DFT results

Ga4As in P-43m by rSCAN (remark: doubtful: it includes the strain energy of another functional's geometry) => formation energy 0.19 eV atom⁻¹
Pb2STe in Pmm2, #25, -1.5% biaxial strain in the (100) plane by DFT-PBEsol (remark: doubtful: the gap is so narrow that the bands may be inverted) => harmonic mean of the directional hole effective masses 0.082 m₀
MoSSe in P-6m2, #187, +3.6% biaxial strain in the (0001) plane by GFN1-xTB (tight binding) (remark: doubtful: it relaxed to a cell whose proportions differ from the given one's by over 8%) => cell volume per atom 20.2 Å³/atom
Ti4SiGe3 in Cm, #8 by MACE-MPA-0 (machine-learned potential) => formation energy -0.47 eV atom⁻¹
Pb2ZnF6 in I4/mmm, #139, at 7.5 GPa by optB88-vdW => harmonic mean of the directional hole effective masses 1.221 m₀
Sc4InAl3N8 in C2/m, #12, +1% uniaxial strain along [100], other dimensions held by DFT-PBE => harmonic mean of the directional hole effective masses 0.454 m₀, E_strained − E_unstrained 1.031 meV per atom, uniaxial normal stress (compression negative) 3.051 GPa
zinc-blende copper(I) bromide, -1% biaxial strain in the (111) plane by PET-MAD-S 1.6 (machine-learned potential) => cell volume per atom 22.3 Å³/atom [experiment: unstrained CuBr (F-43m): volume 23.09 Å³/atom (diffraction)]
Cu2AsF in P-4m2, #115 by vdW-DF-cx => softest optical mode frequency at q = 0 (negative if unstable) 53.26 cm⁻¹
WPtTe4 in P2/m, #10 by r²SCAN+rVV10 => density 9.370 g/cc, mean nearest-neighbour distance 2.703 Å, a 5.921 Å, lattice parameter b 3.769 Å, lattice parameter c 7.069 Å, cell angle beta (conventional cell) 92.54 degrees
CoAgGa in P3m1, spins ferromagnetic by DFT-PBE => magnetization M 0.38 μB per atom
Cr3NiBi4 in P-3m1, #164, on the lattice of Cr3NiSb4 by DFT (r2SCAN) => DOS within ~0.2 eV of EF 0.366 states/eV per atom, DOS spin polarization near EF 62.35 %, maximum spin magnetic moment on a single atom 3.564 Bohr magnetons
Y4PTe3 in Pm-3m, #221 by PET-MAD-S 1.6 (machine-learned potential) => formation energy -1.56 eV atom⁻¹
LuY in P-6m2 by MACE-MPA-0 (machine-learned potential) => cell volume per atom 30.6 Å³/atom
hexagonal lanthanum oxide by PET-OMat-S (machine-learned potential) => cell volume per atom 16.6 Å³/atom [experiment: La2O3 (Ia-3): volume 18.62 Å³/atom (diffraction)]
m-hafnium oxide, +2.4% biaxial strain in the (001) plane, other dimensions held by DFT-PBEsol => electron effective mass m* 1.40 m₀
GeSiO4 in Cm, #8, -3% biaxial strain in the (100) plane, other dimensions held by DFT-PBEsol (remark: doubtful) => harmonic mean of the directional hole effective masses 4.601 m₀
CsSb2 in Fd-3m, #227 by PBEsol+D3(BJ) (remark: doubtful) => DOS within ~0.2 eV of EF 0.918 states/eV per atom
In4TeSeS2 in P3m1, +3% biaxial strain in the (0001) plane by MACE-MPA-0+D3(BJ) (machine-learned potential) => cell volume per atom 31.0 Å³/atom
hcp cobalt, +3.6% biaxial strain in the (0001) plane, other dimensions held by DFT (LDA) => calculated bandgap 0.00 eV [experiment: unstrained Co (P63/mmc): band gap 0 eV (a metal, no gap)]
cobalt chloride in P-3m1, #164, on the lattice of CoBr2 by rVV10 => mean nearest-neighbour distance 2.517 Å, avg. NN distance at the Cl site (3 neighbors) 2.517 Å
In3P2Sb in P3m1, #156 by DFT (LDA) => cell volume per atom 27.7 Å³/atom
ZrHfO4 in P21/m, #11, at 6 GPa by DFT (r2SCAN) => a 6.238 Å, lattice parameter b 3.557 Å, lattice parameter c 6.238 Å, density 8.550 g/cc, mean nearest-neighbour distance 2.059 Å, avg. NN distance at the Hf site (6 neighbors) 2.142 Å
Ti3ZrO8 in Pm by DFT (r2SCAN) => cell volume per atom 17.6 Å³/atom
Ni3Fe in R-3m, -1% uniaxial strain along [11-20] by MACE-MPA-0 (machine-learned potential) => E_strained − E_unstrained 0.833 meV per atom, uniaxial normal stress (compression negative) -2.450 GPa
CdI2, sheet by PBEsol+D3(BJ)+SOC (remark: without LO-TO splitting) => highest phonon wavenumber at q = 0 (without LO–TO splitting) 177 cm⁻¹
Y2MgSe4 spinel by MACE-MPA-0 (machine-learned potential) (remark: without LO-TO splitting) => highest phonon wavenumber at q = 0 (without LO–TO splitting) 224 cm⁻¹
Zn3As2 in Pn-3m by AM05 => calculated bandgap 0.00 eV [experiment: Zn3As2 (α): band gap 0.93 eV (298 K)]
InGa2Al2N5 in R3m, -2.4% biaxial strain in the (11-20) plane by DFT (r2SCAN) => electron effective mass m* 0.23 m₀
LiSbSe2 in Cm, #8 by DFT-PBE (remark: doubtful: the gap is so narrow that the bands may be inverted) => harmonic mean of the directional hole effective masses 0.076 m₀
zirconium nitride in P63/mmc, #194, -1% uniaxial strain along [0001] by SevenNet-0 (machine-learned potential) => softest optical mode frequency at q = 0 (negative if unstable) 83.08 cm⁻¹
PbWS2Te2 in P3m1, #156 by SevenNet-0 (machine-learned potential) (remark: doubtful: it includes the strain energy of another functional's geometry) => formation energy -0.37 eV atom⁻¹
SnBeS2 in P-6m2, #187 by rVV10 => cell volume per atom 24.7 Å³/atom